compound	symmetry	case	functional	remark	result	measured
TiTaCN	R3m	-	LDA	-	electronic DOS in a window of about ±0.4 eV centered on the Fermi energy 0.328 states/eV per atom	-
spinel SiGe2N4	-	-	PBE	-	highest zone-center phonon frequency of the computed cell 831.2 cm-1; ΔH_mix relative to Ge3N4 (Fd-3m) and Si3N4 (Fd-3m) 83.45 meV atom⁻¹	-
HfZr2SnSe8	C2/m	-	r2SCAN+rVV10	-	heat of formation -1.26 eV/atom	-
ordered In0.4Ga0.6P	Cm	-	PET-MAD-S 1.6 (machine-learned potential)	without LO-TO splitting	ω_max(Γ) 366 cm-1	-
Pd3Pt3SiGe2	Pm	-	PET-OMat-S (machine-learned potential)	-	polycrystalline shear wave velocity 1.731 km/s; Debye temperature Θ_D from the average sound velocity 234.0 K	-
sillimanite (Al2SiO5)	Pnma	-	PBEsol	-	calculated largest gap near E_F 4.989 eV; calculated electronic gap between occupied and empty levels 4.989 eV	band gap = 9.1 eV (single crystal, XPS valence edge plus core-level electron energy loss onset)
CaMgGe2Si2	R3m	-	PBEsol	-	lowest optical-branch frequency at the BZ center (negative for an imaginary mode) 88.05 cm-1	-
hexagonal Gd2O3	P-3m1	-	MACE-MPA-0 (machine-learned potential)	-	mean atomic volume 14.4 A^3/atom	Gd2O3 (Ia-3): volume = 15.70 Å³/atom (diffraction)
Pt5Cu3Al2	C2/m	-	PBEsol	-	heat of formation -0.44 eV/atom	-
BiSbTe3	-	2D sheet	optB88-vdW	-	electron affinity 4.56 eV	-
ordered Bi2Se1.5Te1.5	Pm	neutral missing bismuth atom (site 3 of 8), 40-atom supercell, elemental reference states	MACE-MPA-0+D3(BJ) (machine-learned potential)	-	E_form 2.20 eV	-
ordered In0.5Ga0.5P0.75As0.25	R3m	cadmium-for-indium substitution (next to 4 P), 1 out of 8	PBEsol	doubtful	substitution energy 0.73 eV	-
ScIrAs	P-62m	S substituting for As (next to 6 Ir and 3 Sc), 16.7% S	AM05	-	electronic DOS in a window of about ±0.4 eV centered on the Fermi energy 0.437 states/eV per atom	-
Zn6S5Se	P3m1	neutral missing zinc atom (site 4 of 6), 36 atoms per supercell	PBE+D3(BJ)	doubtful: the moment doesn't fit the electron count, so bands are partly filled on this k-mesh	total spin moment per cell 1.284 Bohr magnetons; highest spin magnetic moment among all atomic sites 0.235 Bohr magnetons	-
LaIr2	Fd-3m	-	PBE	-	a 7.736 Å	a = 7.688 Å (C15 Cu2Mg type)
LiGeSi	R3m	-	PBE	-	calculated E_gap 0.00 eV	-
ordered Na2Mg0.5Cd0.5Cl4	P2/m	-	PBEsol	-	electron effective mass m* 0.47 mₑ	-
layered hexagonal AlN	P63/mmc	(11-20) surface, 6.6 Å film	PBEsol	-	mean nearest-neighbour distance 1.881 Å; film thickness (nucleus to nucleus) 5.034 Å; closest atom–atom distance 1.871 Å	-
CoPtGeSi	Pmc21	(010) surface, 12.1 Å film	PBE	-	electron work function 4.62 eV	-
TiMoAl4	C2/m	(001) surface, 18.1 Å film	EAM (force field)	-	surface energy per unit area 1.47 J m⁻²	-
Ga3Al3P5As	P3m1	neutral missing phosphorus atom (site 3 of 5), 36 atoms per supercell	WC	doubtful: the moment doesn't fit the electron count, so bands are partly filled on this k-mesh	total spin moment per cell 0.871 Bohr magnetons; highest spin magnetic moment among all atomic sites 0.056 Bohr magnetons	-
ZnSe	P4/nmm	2D sheet, N = 2 layers	PBE+D3	-	electron affinity 3.74 eV	ZnSe (F-43m): electron affinity = 4.1 eV
ZnSnBi2	R3m	(11-20)-oriented surface, 4.6-Å-thick slab	PBE+D3(BJ)	-	VBM depth below vacuum 4.24 eV	-
PdPt3	Pm-3m	-	EAM (force field)	-	shear modulus (VRH average) 64.08 GPa; Young's modulus E in the Hill approximation 178.8 GPa; highest zone-center phonon frequency of the computed cell 182.5 cm-1; mixing energy relative to Pd and Pt in the Fm-3m structure 2.102 meV atom⁻¹; Poisson's ratio from the Hill-averaged bulk and shear moduli 0.395; polycrystalline longitudinal sound velocity 4.378 km/s	-